Computed values

Compound; Symmetry; System; Method; Remark; Result; lab value
Ba4Hf2ZrTiO12; I4mm; -1% axial strain in the [100] direction; PBEsol; doubtful; hole mass (harmonic mean over directions) 1.241 m_e; -
TlAu3S2; C2/m; -; PBEsol; doubtful: it includes the strain energy of another functional's geometry; formation energy 0.0 eV/atom; -
VPF; Cmmm; -; PBE; not the ground state; calculated band gap 0.0 eV; -
szomolnokite (H2FeSO5); -; -; SevenNet-0 (machine-learned potential); not the ground state; volume 11 Å³/atom; volume = 10.10 Å³/atom (113 K, diffraction)